Formula & Space group & Theory & Remark & Calculated band gap [eV] & measured \\
\hline
KLu₂InTe₄ & C2/m, #12 & HSEsol & - & 1.49 & - \\
ZnNi₂F₆ & P4₂/mnm, #136 & HSE & - & 5.99 & - \\
MgPdCuAu & P4/nmm, #129 & r²SCAN & - & 0.00 & - \\
KCoFe₃O₇ & P3, #143 & r2SCAN+U & - & 0.73 & - \\
LuPt₄Si₂ & P4₂/mnm, #136 & GGA-PBE & - & 0.00 & - \\
Hg₂ZnTe₂Cl₂ & I2₁2₁2₁, #24 & r2SCAN+rVV10 & - & 1.84 & - \\
zabuyelite (Li₂CO₃) & - & DD-r2SCANH & - & 10.44 & optical gap 7.5 eV (roughly, between 7.1 and 7.6 eV by the onset's assumed shape, at 295 K, by reflection electron energy loss spectroscopy) \\
Dy₂PdPt₃In₂ & P4̄m2, #115 & GGA-PBE & 4f levels left out & 0.00 & - \\